First-principles data

mBJ predicts that SnCl2 (P21/m) has a calculated band gap of 3.8 eV. In the lab, SnCl2 (Pnma) shows a band gap of 3.9 eV (300 K, diffuse reflectance). LAK gives Ag2GeSeTe (P21/m) (remark: doubtful: the gap is so narrow that the bands may be crossed or inverted) a calculated band gap of 0.0 eV. HSE06 predicts that Pd3S2 (R32) has a calculated band gap of 0.0 eV. DD-RSH-CAM predicts that Cs6OTe2 (Fm-3m) has a calculated band gap of 2.9 eV. r2SCAN+SOC predicts that LaYRu2Co2B4 (C222) (under uniaxial strain of +0.75% in the [100] direction) has a calculated band gap of 0.0 eV. r2SCAN+rVV10 predicts that MgIr2Ga (P4/mmm) (ε_biax = +1.5% in the (100) plane) has a calculated band gap of 0.0 eV. HSE06 gives Nb6CN5 (R32) a calculated band gap of 0.0 eV. r2SCAN+rVV10 gives Rb2SrPb2Se4 (C2/m) a calculated band gap of 1.3 eV. BLYP gives C15 NbCo2 (Fd-3m) (+3% biaxial strain in the (001) plane, other dimensions held) a calculated band gap of 0.0 eV. In experiments on unstrained NbCo2 (MgCu2 type, Fd-3m), the band gap is 0 eV (a metal, no gap). HSE06 gives Zn3MoO6 (R3) (ε_biax = +2% in the (0001) plane) a calculated band gap of 3.4 eV. HISS gives ordered Cs0.5Na2.5H2F (Cmmm) a calculated band gap of 4.6 eV. HSE06 predicts that Cu6S2Se (I4/mmm) has a calculated band gap of 0.2 eV. rVV10+SOC predicts that ordered Si0.5Ge0.5 (P3m1) has a calculated band gap of 0.4 eV. Experimentally, Si0.5Ge0.5 (alloy, amorphous) has an optical gap of 1.43 eV (film, hydrogenated a-Si,Ge:H, about 50 at.% Ge, magnetron sputtered, Tauc plot). PBEsol gives YGe2 (Fddd) a calculated band gap of 0.0 eV. Experimentally, YGe2 (Cc (tetragonal), I41/amd) has a band gap of 0 eV (a metal, no gap). DD-RSH-CAM gives CrF6 (R-3) (at a pressure of 1 GPa) a calculated band gap of 5.5 eV. HSE06 gives Sr3ZnGe3Si2 (P-62m) a calculated band gap of 0.0 eV.